{"formula": "YCuPdIn intermetallic", "sg": "#216", "xc": "DFT-LDA", "density of states within about 0.2 eV of the Fermi level [states/eV per atom]": 0.573, "mean Fermi velocity [10⁵ m/s]": 5.472}
{"formula": "V5W4 intermetallic", "sg": "#164", "xc": "r2SCAN+SOC", "density of states within about 0.2 eV of the Fermi level [states/eV per atom]": 0.944}
{"formula": "magnesium copper zinc silicide Mg3Cu2ZnSi2", "sg": "#156", "case": "fixed Mg3Ir2ZnSi2 cell", "xc": "r2SCAN+rVV10", "density of states within about 0.2 eV of the Fermi level [states/eV per atom]": 0.260}
{"formula": "iridium nickel silicide Ir4NiSi2", "sg": "#166", "case": "(0001) plane strained biaxially by +4.5%", "xc": "LAK", "density of states within about 0.2 eV of the Fermi level [states/eV per atom]": 0.615}
{"formula": "TaCoRh2", "sg": "P4/mmm", "xc": "PBEsol+SOC", "density of states within about 0.2 eV of the Fermi level [states/eV per atom]": 0.688}
{"formula": "MgCeSn", "sg": "I4/mmm", "xc": "HSE", "density of states within about 0.2 eV of the Fermi level [states/eV per atom]": 0.327, "spin polarisation near the Fermi level [%]": 16.58, "largest spin moment on one atom [μB]": 1.052, "experiment": "MgCeSn (Pnma): ordered moment 1.45 μB (for Ce, 2 K, neutron powder diffraction)"}
{"formula": "Ta4Re intermetallic", "sg": "#166", "xc": "HSE", "density of states within about 0.2 eV of the Fermi level [states/eV per atom]": 0.685, "shear modulus (Hill average) [GPa]": 82.14, "Young's modulus (Hill average) [GPa]": 221.1, "elastic constant C11 [GPa]": 329.8, "elastic constant C12 [GPa]": 202.7, "elastic constant C13 [GPa]": 174.6}
{"formula": "titanium niobium ruthenium nitride TiNb2RuN4", "sg": "#164", "case": "fixed TiMo2RuN4 cell", "xc": "DFT-LDA", "density of states within about 0.2 eV of the Fermi level [states/eV per atom]": 0.574}
{"formula": "MgZr2Zn intermetallic", "sg": "#99", "xc": "WC", "density of states within about 0.2 eV of the Fermi level [states/eV per atom]": 0.728, "mean Fermi velocity [10⁵ m/s]": 3.458}
{"formula": "In2Ga2N3As", "sg": "Pmm2", "xc": "r²SCAN", "density of states within about 0.2 eV of the Fermi level [states/eV per atom]": 0.095}
{"formula": "Ta2ZrAsP2", "sg": "#38", "xc": "GGA-PBEsol", "density of states within about 0.2 eV of the Fermi level [states/eV per atom]": 0.737, "shear modulus (Hill average) [GPa]": 98.81, "Young's modulus (Hill average) [GPa]": 250.0, "Drude plasma energy (mean over directions) [eV]": 3.034, "resistivity times mean free path, ρλ (mean over directions) [10⁻¹⁶ Ω m²]": 15.91, "Poisson's ratio (Hill average)": 0.265}
{"formula": "Pt7Ni", "sg": "Fm-3m", "xc": "HSE", "remark": "doubtful", "density of states within about 0.2 eV of the Fermi level [states/eV per atom]": 0.736}
{"formula": "RuPt3", "sg": "P4/mmm", "xc": "DFT-LDA", "density of states within about 0.2 eV of the Fermi level [states/eV per atom]": 1.318}
{"formula": "CaLaIn4 intermetallic", "sg": "#44", "xc": "vdW-DF2", "density of states within about 0.2 eV of the Fermi level [states/eV per atom]": 0.610}
{"formula": "TiPt2Al", "sg": "Fm-3m", "case": "on the lattice of TiCu2Al", "xc": "mBEEF", "density of states within about 0.2 eV of the Fermi level [states/eV per atom]": 0.704, "mean Fermi velocity [10⁵ m/s]": 4.512}
{"formula": "Sc4HfCd intermetallic", "sg": "#123", "xc": "r2SCAN+rVV10", "density of states within about 0.2 eV of the Fermi level [states/eV per atom]": 1.377}
{"formula": "Zr3HfCN3", "sg": "#38", "xc": "rMS-RPBEl", "density of states within about 0.2 eV of the Fermi level [states/eV per atom]": 0.271}
{"formula": "LuMo5 intermetallic", "sg": "#123", "case": "+0.5% strain applied along the [100] axis", "xc": "WC", "density of states within about 0.2 eV of the Fermi level [states/eV per atom]": 0.768}
{"formula": "TiTaCSe2", "sg": "#156", "xc": "BEEF-vdW", "density of states within about 0.2 eV of the Fermi level [states/eV per atom]": 0.408, "shear modulus (Hill average) [GPa]": 25.76, "Young's modulus (Hill average) [GPa]": 63.17, "elastic constant C11 [GPa]": 208.0, "elastic constant C12 [GPa]": 51.50, "elastic constant C13 [GPa]": 1.88}
{"formula": "Ni3Sn intermetallic", "sg": "#139", "xc": "HISS", "density of states within about 0.2 eV of the Fermi level [states/eV per atom]": 0.318, "mean Fermi velocity [10⁵ m/s]": 7.948}
{"formula": "Hf3RuZn2 intermetallic", "sg": "#123", "xc": "TM", "density of states within about 0.2 eV of the Fermi level [states/eV per atom]": 0.293}
{"formula": "Ga3Al2N2As3", "sg": "#119", "case": "fixed Ga3Al2N2P3 cell", "xc": "r2SCAN+SOC", "density of states within about 0.2 eV of the Fermi level [states/eV per atom]": 0.050}
{"formula": "MgScNi intermetallic", "sg": "#63", "xc": "r²SCAN", "density of states within about 0.2 eV of the Fermi level [states/eV per atom]": 0.678, "Drude plasma energy (mean over directions) [eV]": 4.358, "resistivity times mean free path, ρλ (mean over directions) [10⁻¹⁶ Ω m²]": 12.16}
{"formula": "Ga3B2NAs4", "sg": "#160", "xc": "MS2", "density of states within about 0.2 eV of the Fermi level [states/eV per atom]": 0.063}
{"formula": "lanthanum gold zinc boride LaAu2Zn2B", "sg": "#123", "xc": "HSE12s", "density of states within about 0.2 eV of the Fermi level [states/eV per atom]": 0.519}
{"formula": "Sc4As3Se", "sg": "#65", "case": "fixed Sc4As3S cell", "xc": "HISS+SOC", "density of states within about 0.2 eV of the Fermi level [states/eV per atom]": 0.179}
{"formula": "SiSn", "sg": "#115", "xc": "PBEsol+SOC", "density of states within about 0.2 eV of the Fermi level [states/eV per atom]": 0.077}
{"formula": "WPd2 intermetallic", "sg": "#71", "xc": "PBEsol+SOC", "density of states within about 0.2 eV of the Fermi level [states/eV per atom]": 0.568}
{"formula": "lanthanum gold germanide La2AuGe", "sg": "#38", "case": "fixed La2RhGe cell", "xc": "r²SCAN", "density of states within about 0.2 eV of the Fermi level [states/eV per atom]": 0.643, "mean Fermi velocity [10⁵ m/s]": 3.479, "Drude plasma energy (mean over directions) [eV]": 3.103, "resistivity times mean free path, ρλ (mean over directions) [10⁻¹⁶ Ω m²]": 20.04}
{"formula": "Sn2S2SeTe", "sg": "#156", "case": "+0.5% strain applied along the [1-100] axis", "xc": "DFT-LDA", "density of states within about 0.2 eV of the Fermi level [states/eV per atom]": 0.234}
{"formula": "Ag5Sn intermetallic", "sg": "#189", "case": "(0001) plane strained biaxially by -2%", "xc": "optB86b-vdW", "density of states within about 0.2 eV of the Fermi level [states/eV per atom]": 0.309}
{"formula": "SrMg2InAl intermetallic", "sg": "#107", "xc": "DFT-LDA", "density of states within about 0.2 eV of the Fermi level [states/eV per atom]": 0.548}